Simulation summary

SiGe [P4̄m2, tetragonal], (100) in-plane biaxial strain of +1.5%, no out-of-plane cell relaxation by B3LYP => calculated minimum direct band gap 1.725 eV, median energy of optical transitions 5.000 eV
CH4N2Se [P21212], at 1 GPa by HSE06+D3 (remark: doubtful) => hole effective mass mh* harmonically averaged over directions 1.088 m_0
Cu2Sb-type MnAlGe [P4/nmm], -0.75% biaxial strain in the (001) plane by DFT-LDA => calculated energy gap 0.0 eV; vs measured: unstrained MnAlGe (P4/nmm): band gap 0 eV (metallic, no gap)
C₄H₆As₁₀ [P2₁/c, monoclinic] by r²SCAN+D3(BJ) => unit-cell parameter a 3.992 Å, b-axis lattice constant 15.58 Å, lattice constant c 11.22 Å, crystallographic density Dx 3.830 g/cc, average nearest-neighbor distance 1.687 Å, lattice angle β of the conventional cell 93.79 °
SbAs (antimony arsenide) [C2/c, monoclinic] by HSE06+D3(BJ) => calculated energy gap 0.0 eV; vs measured: SbAs (R3m): band gap 0 eV (metallic, no gap)
CoCuAl₂ [I4/mmm, tetragonal], under uniaxial strain of -1% in the [110] direction by PET-OMAD-S (machine-learned potential) => atomic volume 12 Å^3/atom
Co₃Ge₂Se₂ [R3̄m, rhombohedral] by DFT-LDA (remark: doubtful: it includes the strain energy of another functional's geometry) => E_f -0.2 eV per atom
Rh₂Ni₃ [Immm, orthorhombic], (001) in-plane biaxial strain of -0.75% by DFT (PBEsol) => calculated energy gap 0.0 eV
MgSnCl₆ [P312, trigonal] by DFT (PBEsol) => atomic volume 23 Å^3/atom
NpRh₂Ge₂ [I4/mmm, tetragonal], (110) in-plane biaxial strain of +1.5% by r²SCAN-L => calculated energy gap 0.0 eV
NbW₆Al [R3̄m, rhombohedral] by HSE06 hybrid DFT => lowest zone-centre optic mode frequency (negative when imaginary) 111.5 cm^-1
CsKInBi [R3m, rhombohedral], 1 GPa by r2SCAN meta-GGA => atomic volume 41 Å^3/atom
C₉H₅N [P1̄, triclinic] by r²SCAN+D4 => hole effective mass mh* harmonically averaged over directions 3.284 m_0
Co₃Ni [P6̄m2, hexagonal] by DFT (PBEsol) => DOS within ~0.2 eV of EF 0.962 states/eV per atom, average band velocity magnitude at EF 3.042 10⁵ m/s, electron spin polarization in an energy window around EF -67.65 %, largest on-site spin moment 1.688 μ_B
ZrNi2Si2 [I4/mmm], +1% biaxial strain in the (100) plane by r2SCAN meta-GGA => DOS within ~0.2 eV of EF 0.566 states/eV per atom, total energy per atom referenced to zero strain 2.699 meV per atom, avg. in-plane stress (+ = tension) 3.078 GPa
NaPrRuH6 [F-43m] by DFT (PBEsol) => DOS within ~0.2 eV of EF 1.090 states/eV per atom, electron spin polarization in an energy window around EF 100 %, largest on-site spin moment 1.909 μ_B
CaRhSe₃ [Cmcm, orthorhombic], (001) in-plane biaxial strain of +2% by r2SCAN meta-GGA => atomic volume 21 Å^3/atom
Li₁₄MnCuO₉ [P3, trigonal] by DFT (PBEsol) => DOS within ~0.4 eV of EF 0.398 states/eV per atom, electron spin polarization in an energy window around EF 54.66 %, largest on-site spin moment 3.262 μ_B
K₂SrSb₂O₇ [I4/mmm, tetragonal] by optB88-vdW => lowest zone-centre optic mode frequency (negative when imaginary) 92.33 cm^-1
HfNb3In2 [P1], -2% biaxial strain in the (001) plane by SevenNet-l3i5 (machine-learned potential) => total energy per atom referenced to zero strain 7.109 meV per atom, avg. in-plane stress (+ = tension) -2.915 GPa
C7H8O2Te [P-1] by HSE06+D3 => unit-cell parameter a 7.911 Å, b-axis lattice constant 8.027 Å, lattice constant c 8.086 Å, crystallographic density Dx 2.107 g/cc, average nearest-neighbor distance 1.201 Å, shortest O–X distance (X in the first shell) 1.236 Å
CaMgCu₂As₂ [P3̄m1, trigonal] by HSE06 hybrid DFT (remark: doubtful: it includes the strain energy of another functional's geometry) => E_f -0.7 eV per atom
SiS₂ (silicon disulfide) [I4/mcm, tetragonal] by SCAN+rVV10 => strong-absorption onset (α = 10 μm⁻¹) 4.567 eV, reflectance at 589 nm 13.80 %, refractive index at a wavelength of 589 nm 2.182, extinction coefficient at 589 nm 0.000, refractive index at a wavelength of 193 nm 2.244, extinction coefficient at 193 nm 1.347
Co₆NbSi₄ [P6̄m2, hexagonal] by BEEF-vdW => DOS within ~0.4 eV of EF 0.809 states/eV per atom